| formula | space group | method | mean atomic volume [Å3/atom] | measured |
|---|---|---|---|---|
| GeBi2Te4 | #160 | DFT (LDA) | 31.0 | GeBi2Te4 (R-3m): volume = 29.61 Å³/atom (diffraction) |
| In2AlGaO6 | R3 | MACE-MPA-0+D3(BJ) (machine-learned potential) | 11.0 | - |
| AgAu | #123 | DFT-PBE | 18.0 | - |
| ZrTiGe2Si2 | #5 | DFT-PBEsol | 15.9 | - |
| Co3NiSi4 | #146 | DFT-r2SCAN | 10.6 | - |
| rhombohedral barium titanium oxide | - | DFT-PBEsol | 12.8 | volume = 12.84 Å³/atom (diffraction) |
| Ta2SnGeO8 | #82 | MACE-MPA-0 (machine-learned potential) | 11.5 | - |
| Si2CN4 | #41 | non-SCC DFTB (tight binding) | 11.8 | - |
| PdSn4 | #68 | DFT-PBE | 25.5 | volume = 23.55 Å³/atom (diffraction) |
| TiSiO4 (titanium orthosilicate) | #150 | MACE-MPA-0 (machine-learned potential) | 19.1 | - |
| RbNaO2 | Pmmn | DFT-PBEsol | 17.3 | - |
| CSi3 | #10 | DFT-PBE | 15.2 | - |